{"formula": "L10 CoPt", "case": "uniaxial ε_[001] = +1%, ε⊥ = 0", "xc": "HSE06", "near-Fermi-level density of states (DOS, window half-width ≈ 0.2 eV) [states/eV per atom]": 0.425, "spin polarization near EF [%]": -45.79, "maximum atom-resolved spin moment [Bohr magnetons]": 2.362, "experiment": "CoPt (P4/mmm): ordered moment 1.7 μB (for Co, on a powder)"}